First-principles data

We ran r2SCAN+rVV10 on Mg$_{2}$CoSe$_{3}$ (#164) and found that its average volume per atom is 19.3 A^3/atom.

We ran r2SCAN on NbC (#194) (spin-restricted) and found that its average volume per atom is 11.2 A^3/atom. When NbC (Fm-3m) is measured, the volume is 11.16 Å³/atom (diffraction).

We ran r2SCAN on Ba$_{2}$TiSiP$_{4}$ (#115) and found that its average volume per atom is 24.2 A^3/atom.

We ran r2SCAN+U on AuHfTiO5 (Cmm2) and found that its average volume per atom is 12.8 A^3/atom.

We ran r2SCAN on TaRh$_{6}$Sb (#225) and found that its average volume per atom is 14.7 A^3/atom.

When TiWS$_{4}$ (#194) is calculated with r2SCAN+rVV10, the average volume per atom is 18.8 A^3/atom.

We ran r2SCAN on RaAg$_{2}$Au$_{4}$ (#12) and found that its average volume per atom is 23.0 A^3/atom.

When SnGe5Si (R-3m) is calculated with r2SCAN, the average volume per atom is 22.8 A^3/atom.

When NiScSe (#143) is calculated with r2SCAN+rVV10, the average volume per atom is 17.8 A^3/atom.

We ran r2SCAN on TiNb3Be2B6 (P6/mmm) and found that its average volume per atom is 9.4 A^3/atom.

When FePtCr2RhTe4 (P3m1) is calculated with r2SCAN, the average volume per atom is 24.6 A^3/atom.

When ScTaO$_{3}$S (#13) is calculated with r2SCAN+rVV10, the average volume per atom is 13.3 A^3/atom.

When V$_{2}$MoO$_{7}$ (#2) is calculated with r2SCAN+U+rVV10, the average volume per atom is 13.7 A^3/atom.

We ran r2SCAN+rVV10 on Co$_{2}$TaTe$_{2}$ (#10) (spin-restricted) and found that its average volume per atom is 19.3 A^3/atom.

We ran r2SCAN on K$_{4}$LiSn$_{2}$N$_{3}$ (#1) and found that its average volume per atom is 28.9 A^3/atom.

We ran r2SCAN on YNiZn$_{4}$ (#65) and found that its average volume per atom is 15.8 A^3/atom.